First-principles data

Q: What does DFT (PBEsol) give for NiTiGe half-Heusler?
A: The lowest optical phonon at the zone centre (negative if imaginary) is 247.6 cm⁻¹, the mean electronic relative permittivity is 21.68, the long-wavelength refractive index (mean over directions) is 4.657 and the birefringence (extraordinary less ordinary index) is 0.000.

Task: estimate the GFN1-xTB (tight binding) result for W2Ti2S7Se [Cm] (remark: without LO-TO splitting).
Answer: highest zone-center phonon 400 cm-1

Q: What does DFT-LDA give for beta-BiI [C2/m] (+1% uniaxial strain along [100])?
A: The computed band gap is 0.67 eV.
Measurements on BiI (C2/m) find a band gap of 0.14 eV (ARPES on cleaved).

Task: estimate the DFT (PBEsol) result for lutetium tantalate [Pnc2] (remark: doubtful).
Answer: volume 12.3 Å³/atom
In experiments on LuTaO4 (P2/c), the volume is 11.92 Å³/atom (diffraction).

Task: estimate the DFT (PBE) result for thiospinel MnSc2S4 (+0.8% uniaxial strain parallel to [001]).
Answer: density 3.037 g/cm³, mean distance to the nearest neighbour 2.459 Å, shortest distance from Sc to its first shell of neighbours 2.588 Å, longest distance from Sc to its first shell of neighbours 2.595 Å and mean transverse strain -0.288 %
As measured, unstrained MnSc2S4 (spinel, Fd-3m) has a density of 3.03 g/cm³.

Q: What does DFT (PBE) give for GeSi3 [P3m1] (+0.8% uniaxial strain along [0001])?
A: The computed smallest direct gap is 0.666 eV.

Q: What does rSCAN give for Zr6NiTe2 [P-62m]?
A: The density of states within about 0.2 eV of the Fermi level is 0.539 states/eV per atom.

Task: estimate the DFT (PBE) result for Pb6CdSe2Te5 [R3m].
Answer: volume 43.4 Å³/atom

Q: What does DFT-LDA give for intermetallic AgZn [R-3m]?
A: The volume is 14.8 Å³/atom.
Experiment gives AgZn (Pm-3m) a volume of 15.72 Å³/atom (diffraction).

Q: What does PBE+D3(BJ) give for Ga3AlP4 [Pmm2] (-2% uniaxial strain along [001])?
A: The electron effective mass is 0.31 m_e.

Q: What does DFT (PBEsol) give for Sn2GeSi [P3m1]?
A: The volume is 27.6 Å³/atom.

Task: estimate the SevenNet-0 (machine-learned potential) result for PbRu3O8 [Cmmm] (-1.5% biaxial strain in the (001) plane).
Answer: energy relative to the unstrained cell 3.376 meV/atom and mean in-plane stress, positive in tension -3.100 GPa